First-principles data

When p-type conduction in barium orthotitanate [I4/mmm, tetragonal] is calculated with HSE06 with spin–orbit coupling, the Seebeck coefficient at 300 K (doping 1e+18 per cm³) is 653 μV/K, the Seebeck coefficient at 300 K (doping 1e+19 per cm³) is 455 μV/K, the Seebeck coefficient at 300 K (doping 1e+20 per cm³) is 261 μV/K and the Seebeck coefficient at 300 K (doping 1e+21 per cm³) is 100 μV/K. We ran r2SCAN with spin–orbit coupling on Zn2TeSe [Cm, monoclinic] and found that its undoped Seebeck coefficient (900 K) is -517 μV/K. We ran r²SCAN on gadolinium aluminate [R-3c, rhombohedral] and found that its mean phonon frequency (Gd) is 126 cm-1, its mean phonon frequency (Al) is 443 cm-1 and its mean phonon frequency (O) is 457 cm-1. We ran r²SCAN on LiCaVO4 [Cmcm, orthorhombic] and found that its rms displacement at 298 K (V, a) is 0.072 Å, its rms displacement at 298 K (V, b) is 0.074 Å, its rms displacement at 298 K (V, c) is 0.083 Å, its rms displacement at 298 K (O, a) is 0.102 Å, its rms displacement at 298 K (O, b) is 0.099 Å and its rms displacement at 298 K (O, c) is 0.099 Å. We ran r2SCAN with spin–orbit coupling on p-type conduction in Na2Au [I4/mcm, tetragonal] (remark: The undoped crystal's own electrons and holes change the coefficient by 10 μV/K or more up to 10²¹ per cm³ at 300 K, up to 10²¹ at 600 K and up to 10²¹ at 900 K, and the second set's often at heavier doping and lower temperature too. Those values, of which some even have their sign reversed, hang on the overlap, and on giving electrons and holes the same relaxation time. r2SCAN can close a real gap) and found that its Seebeck coefficient at 600 K (doping 1e+18 per cm³) is -4 μV/K, its Seebeck coefficient at 600 K (doping 1e+19 per cm³) is -4 μV/K, its Seebeck coefficient at 600 K (doping 1e+20 per cm³) is -4 μV/K and its Seebeck coefficient at 600 K (doping 1e+21 per cm³) is -4 μV/K. We ran r2SCAN+rVV10 on Ba3NbAs3O [Pnma, orthorhombic] (at 300 kelvin) and found that its median speed (heat carriers along the worst direction) is 1.3 km/s and its median lifetime (heat carriers along the worst direction) is 15 ps. When In2TiO5 [Pnma] is calculated with r²SCAN, the rms displacement along one axis at 298 K (In) is 0.069 Å, the rms displacement along one axis at 298 K (Ti) is 0.063 Å and the rms displacement along one axis at 298 K (O) is 0.080 Å. We ran HSE06 with spin–orbit coupling on BaPtSi [P213] and found that its undoped Seebeck coefficient with scattering by density of states (300 K) is -4 μV/K, its undoped Seebeck coefficient with scattering by density of states (600 K) is -12 μV/K and its undoped Seebeck coefficient with scattering by density of states (900 K) is -22 μV/K. When p-type conduction in BaAgScSe2S [Cmcm, orthorhombic] is calculated with r2SCAN with spin–orbit coupling, the highest power factor over relaxation time (with a coefficient of at least 100 microvolt per K, 300 K) is 3.5 ×10¹⁰ W/(m K² s) and the highest power factor over relaxation time (with a coefficient of at least 100 microvolt per K, 600 K) is 14 ×10¹⁰ W/(m K² s). When Bi2Sn5S8 [P-3m1, trigonal] is calculated with r2SCAN with spin–orbit coupling (remark: The undoped crystal's own electrons and holes change the coefficient by 10 μV/K or more up to 10²⁰ per cm³ at 300 K, up to 10²⁰ at 600 K and up to 10²⁰ at 900 K, and the second set's often at heavier doping and lower temperature too. Those values hang on the overlap, and on giving electrons and holes the same relaxation time. r2SCAN can close a real gap. HSE06 gives these bands no gap), the undoped carriers of each sign (300 K) is 1e+20 per cm³, the undoped carriers of each sign (600 K) is 1.3e+20 per cm³ and the undoped carriers of each sign (900 K) is 1.7e+20 per cm³. We ran r2SCAN+rVV10 and r2SCAN on C2H6KN4O4P [Fdd2, orthorhombic] and found that its elastic constant (C44) is 9.2 GPa, its elastic constant (C55) is 18.3 GPa and its elastic constant (C66) is 23.7 GPa. When DyCo3B2 [P6/mmm, hexagonal] is calculated with r²SCAN, the rms displacement along one axis at 0 K (Dy) is 0.031 Å, the rms displacement along one axis at 0 K (Co) is 0.037 Å and the rms displacement along one axis at 0 K (B) is 0.058 Å. We ran r²SCAN on the Ba 3d core level of CaAl2Si2-type BaMg2As2 [P-3m1] (reference: barium, in space group 229) and found that its binding energy from the valence band top is 779.52 eV, its binding energy shift is -0.98 eV, its initial state part of the shift is -2.04 eV and its screening part of the shift is 1.06 eV. When LiNb3O8 [P21/c] is calculated with r²SCAN, the electronic permittivity is 5.16, the ionic permittivity is 29.2, the refractive index is 2.27, the birefringence is 0.105, the reflectance below the gap is 0.151 and the electronic polarisability is 19.1 Å³ per formula unit. When La3Si2O7Cl3 [P21, monoclinic] is calculated with r²SCAN, the highest polar longitudinal frequency is 1089 cm-1. We ran r²SCAN on CuAl3P2Se2 [P-4m2, tetragonal] (remark: without LO-TO splitting) and found that its top optical phonon is 455 cm⁻¹. When sodium ferrite [P41212, tetragonal] is calculated with r2SCAN+U, the rms displacement along one axis at 298 K (Na) is 0.137 Å, the rms displacement along one axis at 298 K (Fe) is 0.087 Å and the rms displacement along one axis at 298 K (O) is 0.112 Å. When holes in Ga7S10 [R32] is calculated with r2SCAN with spin–orbit coupling (remark: The holes are so heavy that they may hop rather than move in bands, which the calculation assumes), the Seebeck coefficient at 900 K (doping 1e+18 per cm³) is 795 μV/K, the Seebeck coefficient at 900 K (doping 1e+19 per cm³) is 597 μV/K, the Seebeck coefficient at 900 K (doping 1e+20 per cm³) is 398 μV/K and the Seebeck coefficient at 900 K (doping 1e+21 per cm³) is 199 μV/K. We ran r2SCAN+rVV10 on rock-salt calcium selenide [Fm-3m, cubic] and found that its isochoric specific heat at 298 K is 0.398 J/(g K). When ZnAlPSe [R3m] is calculated with r²SCAN (remark: signs depend on the cell's orientation), the electrons' part of the Pockels coefficient (r33) is -1.76 pm/V, the electrons' part of the Pockels coefficient (r22) is 1.31 pm/V, the electrons' part of the Pockels coefficient (r51) is 1.00 pm/V and the electrons' part of the Pockels coefficient (r13) is 1.03 pm/V. When SrCoRuO5 [C2/c, monoclinic] is calculated with r2SCAN+U and HSE06, the electronic permittivity is 7.03, the ionic permittivity is 30.0, the refractive index is 2.65, the birefringence is 0.163, the reflectance below the gap is 0.205 and the electronic polarisability is 16.4 Å³ per formula unit. We ran r²SCAN on α-tungsten monoboride and found that its thermal pressure at 300 K (a) is 5.9 MPa/K, its thermal pressure at 300 K (b) is 5.9 MPa/K and its thermal pressure at 300 K (c) is 5.4 MPa/K. When Pd3S [Cmcm, orthorhombic] (at 300 kelvin) is calculated with r²SCAN (remark: metallic, and in good metals electrons carry most of the heat; the lattice part leaves out scattering by electrons, so may be too high), the electronic thermal conductivity by Wiedemann Franz at 300 K is 24 W/(m K), the lattice thermal conductivity is 2.4 W/(m K), the isotopically pure lattice thermal conductivity is 2.5 W/(m K), the lattice thermal conductivity in 100 nm grains is 1.9 W/(m K), the lattice thermal diffusivity is 1.0 mm²/s, the isochoric heat capacity is 2.45 MJ/(m³ K) and the heat capacity weighted anharmonic linewidth percent of frequency is 3.3. We ran r²SCAN on magnesium tungstate [Pbcn, orthorhombic] (at 600 kelvin) and found that its frequency below which heat is carried in 100 nm grains (50%) is 81 cm-1 and its frequency below which heat is carried in 100 nm grains (90%) is 328 cm-1. As measured, AlN (F-43m) has a smallest direct gap of 5.93 eV (film, spectroscopic ellipsometry). When AlN [F-43m] is calculated with r²SCAN, the calculated least direct gap is 4.84 eV. We ran r²SCAN on rhombohedral lanthanum oxyfluoride (at 300 kelvin) and found that its cubic forces at classical thermal displacements percent of harmonic is 15, its four phonon percent of heat carrying phonons scattering is 4 and its tunnelling percent of conductivity is 3. When CB electrons in Zn2BeO3 [Imm2, orthorhombic] is calculated with HSE06 with spin–orbit coupling, the Seebeck coefficient at 600 K (doping 1e+18 per cm³) is -443 μV/K, the Seebeck coefficient at 600 K (doping 1e+19 per cm³) is -250 μV/K and the Seebeck coefficient at 600 K (doping 1e+20 per cm³) is -91 μV/K. We ran r2SCAN+U and HSE06 on CoGaAlO4 [P41, tetragonal] and found that its strongest infrared line is 561 cm-1, its strongest infrared line's intensity is 720 km/mol, its total infrared intensity is 4661 km/mol and its highest polar longitudinal frequency is 773 cm-1. When holes in AlRhO3 [P63/mmc] is calculated with HSE06 with spin–orbit coupling (remark: The holes are so heavy that they may hop rather than move in bands, which the calculation assumes), the Seebeck coefficient at 900 K (doping 1e+18 per cm³) is 922 μV/K, the Seebeck coefficient at 900 K (doping 1e+19 per cm³) is 724 μV/K, the Seebeck coefficient at 900 K (doping 1e+20 per cm³) is 526 μV/K and the Seebeck coefficient at 900 K (doping 1e+21 per cm³) is 327 μV/K. We ran HSE06 with spin–orbit coupling on CB electrons in Sr3Ga3Ge2SbO14 [P321, trigonal] and found that its Seebeck coefficient at 300 K (doping 1e+18 per cm³) is -372 μV/K, its Seebeck coefficient at 300 K (doping 1e+19 per cm³) is -184 μV/K and its Seebeck coefficient at 300 K (doping 1e+20 per cm³) is -54 μV/K. When Ba3Ge5 [Cmcm] is calculated with r²SCAN, the root mean square Fermi speed is 0.36 ×10⁶ m/s, the coupling weighted logarithmic mean phonon energy is 13 meV, the coupling weighted root mean square phonon energy is 14 meV, the lambda times mean square phonon energy is 100 meV², the phonon energy below which half of lambda lies is 12 meV and the highest phonon energy is 29 meV. When CoInTiS3 [P21/m, monoclinic] (at 300 kelvin) is calculated with r2SCAN+rVV10, the lattice thermal conductivity is 1.4 W/(m K), the isotopically pure lattice thermal conductivity is 1.4 W/(m K), the lattice thermal conductivity in 100 nm grains is 1.2 W/(m K), the lattice thermal diffusivity is 0.75 mm²/s, the isochoric heat capacity is 1.91 MJ/(m³ K) and the heat capacity weighted anharmonic linewidth percent of frequency is 4.4.